Calculations on trigonal Fe5Si (P-3m1) (ε_biax = +0.5% in the (0001) plane) with WC yield a magnetic moment of 1.59 μB per atom.

With HSE06, we obtain for Fe3Au8 (C2/m) (on the lattice of Fe3Pd8) a magnetic moment of 0.96 μB per atom.

With r²SCAN, we obtain for hexagonal AlCoPt (P-62m) a magnetic moment of 0.47 μB per atom.

With r²SCAN+rVV10, we obtain for tetragonal Zn4Pt5Co (P4/mmm) (ε_biax = +1% in the (001) plane) a magnetic moment of 0.25 μB per atom.

With rSCAN, we obtain for tetragonal MnCs3O4 (I-42m) a magnetic moment of 0.25 μB per atom.

Calculations on V2Fe2PtNi3 (I4mm) (on the lattice of Mn2Fe2PtNi3) with r²SCAN (remark: doubtful: it relaxed to a cell whose proportions differ from the given one's by over 8%) yield a magnetic moment of 1.30 μB per atom.

Calculations on trigonal Cr2AsTe6 (P-31m) (constrained to the Cr2SbTe6 lattice) with PBEsol yield a magnetic moment of 0.49 μB per atom.

Calculations on tetragonal Au4CoRu4 (I4/mmm) (ε_biax = -3.6% in the (100) plane) with PBEsol+SOC yield a magnetic moment of 0.32 μB per atom.

Calculations on B2 MnPd (Pm-3m) (-2% biaxial strain in the (111) plane) with HSE06 (remark: not the ground state) yield a magnetic moment of 2.42 μB per atom.

Calculations on tetragonal Al2Co3 (P4/mmm) (ε_biax = +1.5% in the (001) plane) with LDA yield a magnetic moment of 0.37 μB per atom.

With rev-vdW-DF2, we obtain for NiAlCl6 (C2/m) (+4.5% biaxial strain in the (100) plane) a magnetic moment of 0.12 μB per atom.

With PBEsol, we obtain for L12 Fe3Ga (Pm-3m) (-2.25% uniaxial strain along [111]) a magnetic moment of 1.70 μB per atom.

Calculations on monoclinic MnAg2MgO4 (P2/m) (ε_biax = -1.5% in the (001) plane) with HSE06 yield a magnetic moment of 0.38 μB per atom.

With PBEsol, we obtain for monoclinic V3CuO8 (C2/m) (ε_biax = +0.5% in the (010) plane) (remark: doubtful: the result may have an error that comes from the set-up or the analysis) a magnetic moment of 0.00 μB per atom.

Calculations on L10 iron platinum (P4/mmm) (under +3% shear between [110] and [001]) with revTPSS yield a magnetic moment of 1.64 μB per atom. When unstrained FePt (P4/mmm) is measured, the net moment is 1.7 μB/atom.

Calculations on tetragonal SnPd2U2 (P4/mbm) with PBEsol yield a magnetic moment of 0.85 μB per atom.